crystal	space group	case	experimental value	functional	remark	net spin moment [μB per atom]
FePt	Pm3̄m	-	FePt (P4/mmm): net moment = 1.7 μB/atom	GGA-PBEsol	not the ground state	1.7
β-BFe	-	(001) biaxial strain, ε = +1.6%	unstrained BFe (Pnma): saturation moment per atom = 0.549 μB (powder, magnetometry)	LDA	-	0.5
CoNi4Cu5	P-6m2	at 20 GPa	-	GGA-PBE	-	0.2
ordered NbW₀.₅Mo₀.₅O₄	C2/m	-	-	PBE+U	-	0.1
Cl₃NiRb	P6₃/mmc	(0001) biaxial strain, ε = -3%	-	GGA-PBEsol	-	0.4
Li2FeO3	C2/m	+1% biaxial strain in the (001) plane	-	vdW-DF	-	0.3
CdMnTe2	Cmmm	-1% biaxial strain in the (100) plane	-	PBE+rVV10L+U	-	0.0
AlCo₃	P6̄m2	-	-	GGA-PBE	-	1.0
Ni15Al4Sb	P4/mmm	-	-	GGA-PBE	-	0.0
Bi₂MnTe₄	-	atomically thin sheet	-	SCAN	-	0.7
FePd	R3̄m	(0001) biaxial strain, ε = -1%	unstrained Fe0.5Pd0.5 (alloy, Fm-3m): saturation moment per atom = 1.604 μB	LDA	-	1.5
CoIr₂RuSi₄	Pm	at 12 gigapascals	-	GGA-PBE	-	0.0
PbVSe3	Pm-3m	-	-	GGA-PBEsol	not the ground state; doubtful	0.2
O₄RuTa	Cmmm	at 5 gigapascals	-	WC	-	0.1
F₄MnNi	Cmmm	uniaxial strain ε = -1.6% along [100]	-	GGA-PBEsol	-	0.5
Ni₃Pt	Pm3̄m	lattice parameters set to MnNi₃ values	unstrained Ni3Pt (Cu3Au type (L1_2), ordered, Pm-3m): saturation moment per atom = 0.38 μB (annealed, ordered; extrapolated to 0 K)	GGA-PBEsol	-	0.5